DFT results

In experiments on NiMoO4 (P2/c), the highest zone-centre phonon is 852 cm⁻¹ (polycrystal, 295 K, Raman spectroscopy).
Task: estimate the r2SCAN+U result for wolframite-type NiMoO₄ (remark: without LO-TO splitting).
Answer: highest-frequency Γ mode without LO–TO splitting 865 cm-1

Q: What does r2SCAN+U give for CaMn3(CO3)4 (R32) (remark: has imaginary modes; without LO-TO splitting)?
A: The highest-frequency Γ mode without LO–TO splitting is 1473 cm-1.

Q: What does r2SCAN meta-GGA give for YAgSiS₄ (#11) (remark: has imaginary modes; without LO-TO splitting)?
A: The highest-frequency Γ mode without LO–TO splitting is 581 cm-1.

Q: What does r2SCAN meta-GGA give for MgZn₂P₂ (#164) (remark: without LO-TO splitting)?
A: The highest-frequency Γ mode without LO–TO splitting is 302 cm-1.

Q: What does r2SCAN+rVV10 give for Nd₃Te₄ (#220) (remark: without LO-TO splitting)?
A: The highest-frequency Γ mode without LO–TO splitting is 134 cm-1.

Task: estimate the r2SCAN meta-GGA result for La6Mg23P (Fm-3m) (remark: without LO-TO splitting).
Answer: highest-frequency Γ mode without LO–TO splitting 296 cm-1

Q: What does r2SCAN+U give for K4CoO4 (P42/nmc) (remark: without LO-TO splitting)?
A: The highest-frequency Γ mode without LO–TO splitting is 655 cm-1.

Task: estimate the r2SCAN+rVV10 result for C₆H₃KN₂O₄ (#9) (remark: without LO-TO splitting).
Answer: highest-frequency Γ mode without LO–TO splitting 3210 cm-1